CaGeO3 perovskite (space group Pnma), Sn substituting for Ca, 1 in 8 | HISS+SOC (remark: doubtful) | calculated largest energy gap near the Fermi level 2.651 eV
Mg2GeO4 (space group #141), Ti_Mg center, 1 out of 8 | HSE (remark: doubtful: the moment doesn't fit the electron count, so bands are partly filled on this k-mesh) | calculated largest energy gap near the Fermi level 3.938 eV | calculated energy of the lowest unoccupied state relative to the highest occupied state 0.000 eV | net spin magnetic moment per cell 1.75 μ_B | largest local magnetic moment (spin contribution) 1.415 μ_B [experimental value: Mg2GeO4 (spinel, Fd-3m): optical gap 5.1 eV (film, spectroscopic ellipsometry)]
PdSeO3, freestanding sheet | HSE | calculated largest energy gap near the Fermi level 2.247 eV | calculated energy of the lowest unoccupied state relative to the highest occupied state 2.247 eV
InGa4BP6 (space group #156) | HSE | calculated largest energy gap near the Fermi level 0.958 eV | calculated energy of the lowest unoccupied state relative to the highest occupied state 0.958 eV
ZrCl2I2 (space group #13), V_I^× center, 30-atom host supercell | DFT-LDA | calculated largest energy gap near the Fermi level 1.214 eV | calculated energy of the lowest unoccupied state relative to the highest occupied state 0.330 eV
HgIn2S4 (space group #141) | HSE | calculated largest energy gap near the Fermi level 1.429 eV | calculated energy of the lowest unoccupied state relative to the highest occupied state 1.429 eV [experimental value: HgIn2S4 (Fd-3m): band gap 1.64 eV (300 K, optical transmission)]
K7NbAs4 (space group #31), V_K^× center (9-fold site), 24-atom host supercell | HSE | calculated largest energy gap near the Fermi level 1.280 eV | calculated energy of the lowest unoccupied state relative to the highest occupied state 0.250 eV | net spin magnetic moment per cell 1 μ_B | largest local magnetic moment (spin contribution) 0.199 μ_B [experimental value: undoped K7NbAs4 (Pmn21): band gap 1.8 eV]
Ruddlesden-Popper Ba2SnO4, Br_O center (next to 1 Sn), 1 out of 20 | HSE | calculated largest energy gap near the Fermi level 3.547 eV | calculated energy of the lowest unoccupied state relative to the highest occupied state 0.000 eV
GeS2 (space group #43), Cd_Ge center (site 1 of 2), 1 out of 12 | DD-r2SCANH | calculated largest energy gap near the Fermi level 3.886 eV | calculated energy of the lowest unoccupied state relative to the highest occupied state 3.886 eV [experimental value: undoped GeS2 (amorphous): optical gap 3.07 eV (298 K, Tauc gap)]
Pb6S3Se2Te (space group #164) | HSE | calculated largest energy gap near the Fermi level 0.794 eV | calculated energy of the lowest unoccupied state relative to the highest occupied state 0.794 eV
titanite-type CaGe2O5 (space group #15), Si_Ge center (6-fold site), 1 out of 8 | DD-PBE0 | calculated largest energy gap near the Fermi level 5.798 eV | calculated energy of the lowest unoccupied state relative to the highest occupied state 5.798 eV
ZnSiO3 (space group #72), Te_Zn center, 1 out of 8 | HSE | calculated largest energy gap near the Fermi level 2.940 eV | calculated energy of the lowest unoccupied state relative to the highest occupied state 2.940 eV
InAl6P4As3 (space group #160), H_i^× center, 42-atom host supercell | HSE | calculated largest energy gap near the Fermi level 2.082 eV | calculated energy of the lowest unoccupied state relative to the highest occupied state 0.000 eV
W2S3Se (space group #7), W_i^× center, 48-atom host supercell | r2SCAN+D3(BJ)-ATM | calculated largest energy gap near the Fermi level 0.483 eV | calculated energy of the lowest unoccupied state relative to the highest occupied state 0.387 eV
CsLaTe2 (space group R3m) | PBE0 | calculated largest energy gap near the Fermi level 3.185 eV | calculated energy of the lowest unoccupied state relative to the highest occupied state 3.185 eV
MgBeSe2 (space group Cm), neutral Se vacancy (next to 2 Be), 48-atom cell | AM05 | calculated largest energy gap near the Fermi level 1.859 eV | calculated energy of the lowest unoccupied state relative to the highest occupied state 1.859 eV
MgGa2SnAs4 (space group #121), Cd_Ga center, 1 out of 10 | r²SCAN | calculated largest energy gap near the Fermi level 0.782 eV | calculated energy of the lowest unoccupied state relative to the highest occupied state 0.000 eV
OsTlO3 (space group #148), Tl_Os^× center, 40-atom host supercell | HSE (remark: doubtful) | calculated largest energy gap near the Fermi level 0.476 eV
ferroelectric LiTaO3 (space group #161), Ba_Ta center, 1 out of 8 | DD-RSH-CAM (remark: doubtful) | calculated largest energy gap near the Fermi level 4.021 eV [experimental value: undoped LiTaO3 (R3c): band gap 4.5 eV (UV absorption edge)]
CaAl2Se4 (space group #66) | DD-r2SCANH | calculated largest energy gap near the Fermi level 4.595 eV | calculated energy of the lowest unoccupied state relative to the highest occupied state 4.595 eV
LiScIrSb (space group #216), Na_Li center, 6.25% Na-doped | HSE | calculated largest energy gap near the Fermi level 1.434 eV | calculated energy of the lowest unoccupied state relative to the highest occupied state 1.434 eV
CdHg2Zn3S6 (space group #156) | r2SCAN+D3(BJ) | calculated largest energy gap near the Fermi level 0.787 eV | calculated energy of the lowest unoccupied state relative to the highest occupied state 0.787 eV
Cu2MoCl6, neutral Cl vacancy in a sheet, 36-atom cell | HSE | calculated largest energy gap near the Fermi level 1.086 eV | calculated energy of the lowest unoccupied state relative to the highest occupied state 0.422 eV | net spin magnetic moment per cell 9 μ_B | largest local magnetic moment (spin contribution) 2.048 μ_B
BaZnCO3F2 (space group P63/m) | GW (G₀W₀@r2SCAN) | calculated largest energy gap near the Fermi level 7.941 eV | calculated energy of the lowest unoccupied state relative to the highest occupied state 7.941 eV
monoclinic LaPO4, Cl_O center (site 2 of 4), 1 out of 16 | HISS | calculated largest energy gap near the Fermi level 3.222 eV | calculated energy of the lowest unoccupied state relative to the highest occupied state 3.222 eV | net spin magnetic moment per cell 1 μ_B | largest local magnetic moment (spin contribution) 0.152 μ_B [experimental value: undoped LaPO4 (P21/c): band gap 8.7 eV]
InGaSeTe (space group #186), Cd_In center, 1 out of 8 | DD-PBE0 | calculated largest energy gap near the Fermi level 0.595 eV | calculated energy of the lowest unoccupied state relative to the highest occupied state 0.000 eV
Zn2SSe (space group #26), V_Zn^× center (site 1 of 4), 32-atom host supercell | PBEsol+D3(BJ) (remark: doubtful: the moment doesn't fit the electron count, so bands are partly filled on this k-mesh) | calculated largest energy gap near the Fermi level 1.566 eV | calculated energy of the lowest unoccupied state relative to the highest occupied state 0.000 eV
calcium titanate-type MgAl2O4, Ag_Mg center, 1 out of 10 | HSE | calculated largest energy gap near the Fermi level 3.894 eV | calculated energy of the lowest unoccupied state relative to the highest occupied state 2.413 eV | net spin magnetic moment per cell 1 μ_B | largest local magnetic moment (spin contribution) 0.500 μ_B
CdHg3Se4 (space group #31), Sb_Hg center (site 2 of 2), 8.33% Sb-doped | HSE | calculated largest energy gap near the Fermi level 0.657 eV | calculated energy of the lowest unoccupied state relative to the highest occupied state 0.000 eV
Al6PAs5 (space group #21) | r2SCAN+D4 | calculated largest energy gap near the Fermi level 1.721 eV | calculated energy of the lowest unoccupied state relative to the highest occupied state 1.721 eV
W2Se3Te (space group #25), Cl_Te center, 1 out of 4 | HSE | calculated largest energy gap near the Fermi level 0.985 eV | calculated energy of the lowest unoccupied state relative to the highest occupied state 0.000 eV
GaAl5P6 (space group #157) | GGA-PBEsol | calculated largest energy gap near the Fermi level 1.617 eV | calculated energy of the lowest unoccupied state relative to the highest occupied state 1.617 eV